[r²SCAN] Pt4La3Li4 (space group No. 71): average interband ε_2 from 800 to 2500 nm = 34.8, mean absorption cross section per unit volume of a small sphere in water at wavelengths from 700 to 1350 nm = 7.0 μm² per μm³, mean absorption cross section per unit volume of a small sphere in water at wavelengths from 400 to 700 nm = 18.8 μm² per μm³
[r²SCAN+rVV10] HgTe2 (space group Pa-3), no spin: calculated density = 7.99 g/cm³, cohesive energy of the solid = 1.92 eV atom⁻¹, DOS at E_F = 0.162 per eV per atom
[r²SCAN+rVV10] ordered In0.2Ga0.4Al0.4Sb (space group No. 5), (12-3)-oriented surface: E_surf = 0.69 J m⁻²
[r²SCAN+rVV10] ClF8P (space group No. 2), (010)-oriented surface: E_surf = 0.16 J m⁻²
[r²SCAN] Al4As2S3 (space group No. 5): average volume per atom = 22.5 Å³/atom
[r²SCAN+rVV10] PbPoO3 (space group No. 9): calculated density = 9.54 g/cm³, cohesive energy of the solid = 3.99 eV atom⁻¹
[r²SCAN] KF (space group No. 194): ν of the most intense IR absorption = 194 cm⁻¹, I_IR of the most intense line = 188 km/mol per formula unit, total IR intensity per unit volume = 7.80 km/mol per Å³, IR intensity ratio I_max/ΣI = 65 %, highest zone-centre vibrational wavenumber excluding the longitudinal-optical (LO) shift = 288 cm⁻¹; vs experiment: KF (Fm-3m): highest zone-centre phonon 185.8 cm⁻¹
[r²SCAN] ordered CuGaSe0.5S1.5 (space group No. 5): average volume per atom = 19.3 Å³/atom